Compound  Space group  System  measured  Functional  Remark  Result
Cu8NiV7O32  Cm  -  -  r2SCAN+U+rVV10  -  atomic volume 11 Å^3/atom
ordered Hg0.5Cd0.5Te  P-4m2  -  -  PBEsol  -  bulk elastic modulus 42 GPa
Zn3SeS2  Cc  -  -  r2SCAN  -  mass density 4.56 g/cm3; decomposition energy (negative if stable) 6 meV per atom; cohesion energy 3.06 eV per atom
CsDyHgTe3  Cmcm  -  -  HSE06  4f levels left out  calculated lowest direct bandgap 1.71 eV; calculated electronic band gap Eg with SOC included 1.48 eV
strontium digallide  P6/mmm  -  -  r2SCAN+rVV10  -  ΔEf -0.6 eV per atom
layered alpha-lithium aluminium oxide  -  -  -  r2SCAN  -  elongation of the Wulff shape 1; flatness of the Wulff polyhedron 1.09; percentage of total facet area from the dominant form in the equilibrium morphology 86 %; surface energy weighted by Wulff facet area fractions 1.14 J/m2; ΔEf (5 nm particle) -2.886 eV per atom; sphericity Ψ of the equilibrium particle shape 0.835
ordered Cd0.5Zn0.5Se0.5S0.5  R3m  -  Cd0.5Zn0.5Se0.5S0.5 (wurtzite, P63mc): band gap 2.43 eV (film, 300 K, optical transmission)  HSE06+D3  -  calculated lowest direct bandgap 1.71 eV; calculated electronic band gap Eg with SOC included 1.57 eV; mass density 5.16 g/cm3; decomposition energy (negative if stable) 79 meV per atom
Ba5Bi5O13  C2  -  -  HSE06  -  calculated lowest direct bandgap 0.99 eV
NaBaAgH4  P3m1  -  -  HSE06  -  calculated energy band gap 3.3 eV
Zr5Te4  I4/m  (110) facet, slab: large  -  the study of adsorption in BEEF-vdW (on RPBE's structures)  -  BEEF-vdW error estimate for E_ads(H) 0.14 eV; BEEF-vdW error estimate for E_ads(N) 0.48 eV; BEEF-vdW ensemble uncertainty in the adsorption energy difference between H and N 0.35 eV
Cu3Ag  P4/nmm  -  -  r2SCAN  -  shear modulus 34 GPa; tensile modulus 94 GPa
orthorhombic perovskite SrUO3  -  -  -  r2SCAN  -  largest site-resolved magnetic moment 1.64 Bohr magnetons; magnetic polarization J 0.29 T; ferromagnetic stabilization energy relative to the lowest competing magnetic order 13 meV per magnetic atom
Ba4ZrN4  P-1  -  -  DD-r2SCANH with spin-orbit coupling  -  difference between the lowest direct and fundamental band gaps (E_dir − Eg) in DD-r2SCANH 0.00 eV
Ti3Co4Zn  R-3m  -  -  r2SCAN  -  atomic volume 13 Å^3/atom
BaSiTeO6  P312  -  -  the study of doping limits (r2SCAN, against HSE06's band edges)  -  upper limit of the Fermi level under n-type doping, measured down from the CBM 0.86 eV; p-type doping limit above the VBM 2.32 eV
diindium trioxide  Pbcn  (111) facet  -  r2SCAN  -  surface energy γ 1.5 J/m2
Ca16OsSi7O32  Cm  -  -  r2SCAN  -  atomic volume 14 Å^3/atom
ZnTe  P6222  -  -  G₀W₀@r2SCAN (with r2SCAN's spin-orbit coupling added)  -  calculated direct QP gap (G₀W₀+SOC) 1.45 eV; calculated G₀W₀+SOC gap difference Eg(direct) − Eg(fundamental) 0.02 eV
Cu15Au4Ge  P4/mmm  (113) facet  -  r2SCAN  -  surface energy γ 1.4 J/m2
orthorhombic perovskite praseodymium indate  -  -  -  HSE06  without spin-orbit coupling  minimum vertical separation between the two lowest conduction bands near the CBM (HSE06, up to 5 eV) 2.22 eV
Sc2AlSi  Amm2  (110) facet  -  r2SCAN  -  surface energy γ 1.4 J/m2
Ni3RhAl4  P4/mmm  -  -  r2SCAN  -  atomic volume 12 Å^3/atom
Ce3Rh4  R-3  (21-30) surface  -  r2SCAN  -  surface energy γ 1.2 J/m2
Na3SmCl6  R3  neutral missing Sm atom, Sm-rich  -  r2SCAN  -  defect formation energy 12.4 eV
calcium yttrium aluminate  I4mm  -  -  HSE06  -  calculated lowest direct bandgap 5.75 eV
ZrAgIn  F-43m  -  -  r2SCAN  -  atomic volume 23 Å^3/atom
NaTh4Se5  I4/mmm  -  -  r2SCAN  -  shear modulus 29 GPa; tensile modulus 79 GPa
AsTeS5  P1  -  -  r2SCAN+rVV10  -  shear modulus 5 GPa; tensile modulus 13 GPa
SrMg5Ge2  Immm  interstitial N  -  r2SCAN  -  interstitial nitrogen binding energy 1.60 eV; volume change on inserting one N atom -1.7 Å³; change in the cell's net magnetic moment due to a single nitrogen interstitial 0.00 Bohr magnetons
CaGaN  P4/nmm  -  CaGaN (phase not stated): density 4.268 g/cm³ (tetragonal, X-ray density)  r2SCAN  -  mass density 4.32 g/cm3; decomposition energy (negative if stable) -12 meV per atom; cohesion energy 4.10 eV per atom; D(EF) 0.14 per eV per atom
TaMn2Pt9  P4/mmm  -  -  r2SCAN  -  ΔEf -0.6 eV per atom
NaSr4B3N6  Im-3m  -  -  an estimate of Ce³⁺'s light (r2SCAN+U ΔSCF and a learned potential's force constants, scaled to measurement)  -  estimated Ce³⁺ 5d→4f emission energy 2.51 eV